Task: estimate the DFT-LDA result for orthorhombic Cd2 Mg1 S2 Se1 in Imm2.
Answer: volume 24.8 Å³ per atom

Q: What does SevenNet-0 (machine-learned potential) give for monoclinic Cu1 Ni1 in C2/m?
A: The highest zone-centre vibration of the computed cell is 238.2 cm⁻¹.

Q: What does r2SCAN meta-GGA give for tetragonal Pb3 S2 Se1 in I4/mmm (under 4 GPa)?
A: The lowest optical phonon at the zone centre (negative if imaginary) is 33.61 cm⁻¹.

Q: What does MS-B86bl give for orthorhombic Au3 Sn1 in Pmmn?
A: The density of states within about 0.2 eV of the Fermi level is 0.244 states/eV per atom.

Task: estimate the HSE06 hybrid DFT result for rhombohedral I1 Li2 O6 Y1 in R$\bar{3}$ (under 4 GPa).
Answer: calculated smallest direct gap 5.218 eV

Task: estimate the HSE06+BSE result for orthorhombic Mg1 O5 Ti1 Zr1 in Cmc2$_{1}$ (under 8 GPa).
Answer: binding energy of the lowest direct exciton 0.980 eV, energy of the lowest bright exciton 4.209 eV and refractive index at 589 nm with excitons 2.146

Task: estimate the r2SCAN meta-GGA result for hexagonal Mo1 N4 V3 in P$\bar{6}$m2.
Answer: energy of formation -1.15 eV per atom

Q: What does DFT-LDA give for Ag2AuTeSe3Br in Cm (remark: doubtful: it includes the strain energy of another functional's geometry)?
A: The energy of mixing from Ag3TeSe3Br and Au3TeSe3Br in the R3m structure is -16.30 meV/atom.

Q: What does HSE06 hybrid DFT give for tetragonal Ta1 Zn2 in I4/mmm?
A: The lowest optical phonon at the zone centre (negative if imaginary) is 133.4 cm⁻¹.

Task: estimate the DFT (PBEsol) result for B2 RhAl in Pm$\bar{3}$m ((111) plane strained biaxially by +2%).
Answer: volume 13.5 Å³ per atom

Task: estimate the HSE03 result for fcc Zn.
Answer: density of states within about 0.2 eV of the Fermi level 0.298 states/eV per atom and mean Fermi velocity 15.16 10⁵ m/s

Q: What does HSE06 hybrid DFT give for orthorhombic Ir1 Ni1 Sc2 in Cmmm?
A: The volume is 16.2 Å³ per atom.

Task: estimate the rev-vdW-DF2 result for rhombohedral Al1 As1 N1 Sc1 in R3m (remark: doubtful: it includes the strain energy of another functional's geometry).
Answer: energy of formation -0.84 eV per atom

Q: What does PET-OMat-S (machine-learned potential) give for cubic Co1 Ru1 W6 in Pm$\bar{3}$ (remark: without LO-TO splitting)?
A: The top optical phonon is 255 cm⁻¹.

Q: What does r2SCAN meta-GGA give for cubic In1 Nb1 O4 in F$\bar{4}$3m?
A: The volume is 29.5 Å³ per atom.
In the lab, In1 Nb1 O4 (P2/c) shows a volume of 11.96 Å³/atom (diffraction).

Q: What does r²SCAN+SOC give for orthorhombic Hf1 Pd4 Zr1 in Cmmm?
A: The volume is 17.0 Å³ per atom.